At the r2SCAN+rVV10 level, ordered SnS1.25Se0.75 in #1 shows a theoretical widest band gap in the vicinity of the Fermi level of 0.917 eV and a theoretical ε(lowest unoccupied) − ε(highest occupied) of 0.917 eV. As measured, SnS1.25Se0.75 (alloy, P-3m1) has an optical gap of 1.71 eV (300 K, piezoreflectance).
At the GGA-PBE level, the Sn_Si⁰ defect in Sn2SiGe3 in #156 (24-atom cell, from the pure elements) (remark: doubtful: it includes the strain energy of another functional's geometry) shows a formation enthalpy of 0.41 eV.
At the EAM (force field) level, the Ag-Pt-Au compound AgPtAu in #15 shows a Voigt–Reuss–Hill shear modulus of 40.55 GPa, a Hill-averaged Young's modulus of 113.1 GPa, a largest normal-mode wavenumber at the simulation cell's Brillouin-zone center of 195.9 cm⁻¹, a mixing energy relative to Ag2Au and Pt2Au in the C2/c structure of 105.5 meV atom⁻¹, an isotropic Poisson ratio (VRH) of 0.394 and an aggregate compressional wave velocity VP of 3.644 km/s.
At the GGA-PBE level, a neutral C vacancy in Nb2AlC MAX phase in P63/mmc (32-atom cell) shows an average outward displacement of the defect's nearest neighbors of 0.009 Å and a maximum atomic displacement in the host lattice of 0.019 Å.
At the vdW-DF-cx level, Hf2N2S in P-3m1 shows a theoretical widest band gap in the vicinity of the Fermi level of 0.762 eV and a theoretical ε(lowest unoccupied) − ε(highest occupied) of 0.762 eV.
At the r²SCAN level, the (100) surface of NiSi2 in I4/mcm (11.0 Å film) shows a WF of 5.04 eV. Experiment gives NiSi2 (Fm-3m) a work function of 5.03 eV.
According to r²SCAN, the Sb_As defect in BaCu2As2 (barium copper arsenide) in #139 (1 in 10) has a unit cell dimension a of 4.247 Å, a unit-cell parameter c of 11.72 Å, an average nearest-neighbor distance at the 4-coordinate dopant site of 2.649 Å and an atomic volume change ΔΩ/Ω0 of 1.717 %.
At the rSCAN level, the (010) surface of Sr3P4 (strontium phosphide) in #43 (12.9 Å film) (remark: doubtful: it includes the strain energy of another functional's geometry) shows a specific surface energy of 0.59 J/m².
According to GGA-PBEsol, the In_P⁰ defect in rock-salt indium phosphide in #225 (32-atom cell) has a density of states within about 0.4 eV of the Fermi energy of 0.382 states/eV per atom.
At the revTPSS level, the Ge_i⁰ defect in ordered Sn0.25Ge0.75 in #156 (36-atom cell, Sn-rich) (remark: doubtful: it includes the strain energy of another functional's geometry) shows a formation enthalpy of 0.28 eV.
According to GGA-PBEsol, the (11-20) surface of ordered In0.8Al0.2P in #160 (6.2 Å film) (remark: doubtful: it includes the strain energy of another functional's geometry) has a specific surface energy of 0.75 J/m².
According to optB86b-vdW, epsilon-dititanium nitride has a density of states within about 0.2 eV of the Fermi energy of 0.496 states/eV per atom.
According to MACE-MPA-0+D3(BJ) (machine-learned potential), ordered W0.75Mo0.25S1.5Se0.5 in #8 has a ΔEf of -0.87 eV per atom.
At the PBE+D3(BJ) level, CuP2 in P21/c shows a theoretical energy gap of 0.86 eV. In experiments on it, the band gap is 1.51 eV (optical absorption edge at room temperature).
According to r²SCAN, the (110) surface of Fe3CoB2 (iron cobalt boride) in #42 (5.3 Å film) has a density of states within about 0.2 eV of the Fermi energy of 0.492 states/eV per atom, a spin polarization near the Fermi level of -47.88 % and a highest spin moment of any atom of 2.746 μ_B.
At the GGA-PBEsol level, Bi substituting for Te (site 4 of 4) in a sheet of Ga3Te2Se (1 in 12) (remark: doubtful: the k-mesh, or the interpolation on it, may be too coarse) shows a WF of 4.92 eV.